## half-Heusler NiHoSb
optB88-vdW results
remark: 4f levels left out
calculated band-gap energy: 0.3 eV
expt.: band gap 0.15 eV (thermal activation gap)

## spinel trinickel tetrasulfide
vdW-DF-cx results
magnetic moment per atom: 0.0 μB per atom

## tetragonal CuSr2O2Br2 in I4/mmm, no. 139
DFT-r2SCAN results
E_form: -2.2 eV per atom

## diopside (calcium magnesium metasilicate) in C2/c, no. 15
AM05 results
average volume per atom: 11 Å3/atom
expt.: volume 10.96 Å³/atom (297 K, diffraction)

## orthorhombic InGdBa2Se5 in Cmc2_1, no. 36
AM05 results
average volume per atom: 30 Å3/atom
expt.: volume 29.57 Å³/atom (153 K, diffraction)

## B2 IrAl in Pm-3m
revPBE results
E_form: -0.9 eV per atom
expt.: formation enthalpy -185.5 kJ/mol (powder, direct synthesis calorimetry)

## monoclinic chromium(II) fluoride in P2_1/c, no. 14
r²SCAN+U results
unit cell dimension a: 3.570 Å
b-axis length: 4.679 Å
unit-cell parameter c: 5.533 Å
angle between the a and c axes: 122.04 deg
expt.: a = 3.505 Å (diffraction cell quoted from ICSD 31827, on the paper's own axes)

## orthorhombic HgBaSe2 in Pmc2_1, no. 26, after r2SCAN+rVV10 structural relaxation
G0W0@HSE06 results
calculated minimum direct band gap: 2.06 eV
expt.: band gap 1.56 eV (optical diffuse reflectance spectroscopy)

## orthorhombic Sn3ZnCs2Se8 in P2_12_12_1, no. 19
DFT-PBE results
remark: it relaxed far from the starting structure
average volume per atom: 37 Å3/atom
expt.: volume 32.44 Å³/atom (293 K, diffraction)

## bct indium
optB88-vdW results
unit cell dimension a: 3.313 Å
unit-cell parameter c: 5.024 Å
expt.: a = 4.594 Å (face-centred tetragonal, face-centred tetragonal cell)

## monoclinic lanthanum phosphate
vdW-DF-cx results
G_iso: 53.6 GPa
E (polycrystalline average): 139 GPa
Poisson coefficient ν in the isotropic approximation: 0.298
elastic constant C11: 252 GPa
elastic constant C12: 71.1 GPa
elastic constant C13: 68.3 GPa
expt.: shear modulus 53 GPa (monazite), Young's modulus 133 GPa (monazite), Poisson's ratio 0.28 (monazite)

## scheelite strontium tungstate
optB86b-vdW results
unit cell dimension a: 5.427 Å
unit-cell parameter c: 11.947 Å
expt.: a = 5.4, c = 11.91 Å (scheelite type)

## tetragonal dysprosium vanadate in I4_1/amd, no. 141, r2SCAN-optimized structure
B3LYP results
remark: 4f levels left out
calculated minimum direct band gap: 4.77 eV
expt.: band gap 3.65 eV (powder, diffuse reflectance)

## CuAu-type IrNb
r²SCAN+D3 results
G_iso: 115 GPa
E (polycrystalline average): 304 GPa
Poisson coefficient ν in the isotropic approximation: 0.322
elastic constant C11: 471 GPa
elastic constant C12: 154 GPa
elastic constant C13: 209 GPa
expt.: Young's modulus 268 GPa (L1_0)

## titanium silicon carbide MAX phase
DFT-r2SCAN results
unit cell dimension a: 3.067 Å
unit-cell parameter c: 17.680 Å
expt.: a = 3.065, c = 17.67 Å (powder, XRD)

## B20 osmium monosilicide
vdW-DF-cx results
calculated band-gap energy: 0.5 eV
expt.: band gap 0.34 eV (direct)